Computed values

Crystal	Symmetry	Functional	Volume [Å³ per atom]	observed
rock-salt TiN	Fm-3m	DFT-LDA	9.1	volume 9.51 Å³/atom (diffraction)
Sc$_3$AlN$_4$	Pm$\bar{3}$m, no. 221	PET-OMAD-S (machine-learned potential)	10.6	-
NaLiTi$_4$O$_8$	F$\bar{4}$3m, no. 216	SevenNet-l3i5 (machine-learned potential)	11.4	-
Co$_2$Pd	I4/mmm, no. 139	DFT (PBEsol)	11.9	-